When Cd3Ga2SiO8 (Cm) is calculated with HSE06@PBE, the theoretical band-gap energy is 2.3 eV.
When elpasolite Cs2AgBiBr6 is calculated with GGA-PBEsol, the volumetric mass density is 5.037 g/cm^3, the mean NN distance is 3.002 Å, the a-axis length is 11.19 Å and the average nearest-neighbor distance at the 6-coordinate Ag site is 2.753 Å. Measurements on it find a = 11.278 Å (cubic double perovskite, 300 K, neutron powder diffraction).